DFT results

BeCuInSe3 (space group Cm) was studied in LDA, where its computed band gap equals 0.19 eV.
Within LDA, Cs3RbAs4H4 (space group P1) (at 2 GPa) is found to have a volume of 22.5 Å³ per atom.
Within r²SCAN, Zr2AlC (space group R-3m) is found to have a density of 5.315 g/cm³, a mean distance to the nearest neighbour of 2.483 Å, a lattice constant a of 3.316 Å, a lattice constant c of 21.79 Å and a mean distance from the Zr site to its 3 nearest neighbours of 2.298 Å. In the lab, Zr2AlC (P63/mmc) shows a density of 5.3 g/cm³ (theoretical density from lattice parameters).
Within Tersoff (force field), Ge3Si (space group R3m) (-1% biaxial strain in the (0001) plane) is found to have a volume of 21.6 Å³ per atom.
ScNi5 (space group F-43m) (-0.8% biaxial strain in the (111) plane) was studied in MVS, where its density of states within about 0.2 eV of the Fermi level equals 1.335 states/eV per atom.
VW2CN2 (space group Amm2) (on the lattice of NbW2CN2) was studied in LAK, where its density of states within about 0.2 eV of the Fermi level equals 0.398 states/eV per atom.
PtAu (space group P6_3/mmc) was studied in MS2, where its computed band gap equals 0.00 eV. In the lab, Au0.5Pt0.5 (alloy) shows a band gap of 0 eV (metallic, no gap).
Within BEEF-vdW, Ta2PtPd (space group Cmmm) (+0.5% biaxial strain in the (001) plane) is found to have a volume of 16.7 Å³ per atom.
Al3GaS4Te2 (space group Cm) was studied in HSE06, where its mean electron effective mass equals 0.39 electron masses.
K2Li2TiS4 (space group C222) was studied in LDA (remark: doubtful), where its mean electron effective mass equals 1.49 electron masses.
Within SCAN, CaSnTe2 (space group P4/mmm) (remark: doubtful: the gap is so narrow that the bands may be inverted) is found to have a hole mass (harmonic mean over directions) of 0.032 m_e.
Within SCAN, Hf2GaN (space group R3m) (at 7.5 GPa) is found to have a density of states within about 0.2 eV of the Fermi level of 0.312 states/eV per atom and a mean Fermi velocity of 5.643 10⁵ m/s.
Within PET-OMat-S (machine-learned potential), La3Tl3S3TeSe2 (space group Cm) is found to have a transverse speed of sound in a polycrystal of 1.653 km/s and an elastic Debye temperature of 171.9 K.
Within HSE06, Ga4AlN5 (space group I-4m2) (at 4 GPa) is found to have a computed band gap of 3.56 eV. Measurements on Al0.2Ga0.8N (alloy, wurtzite, P63mc) find a band gap of 3.88 eV (film, 295 K, optical transmission).
Within PBEsol, YSc2In2N5 (space group Imm2) is found to have a computed band gap of 1.18 eV.
W3NbGeSi7 (space group P4mm) was studied in PET-MAD-S 1.6 (machine-learned potential), where its elastic constant C44 equals 180.1 GPa, its Poisson's ratio (Hill average) equals 0.167, its longitudinal speed of sound in a polycrystal equals 6.626 km/s, its transverse speed of sound in a polycrystal equals 4.191 km/s and its elastic Debye temperature equals 572.5 K.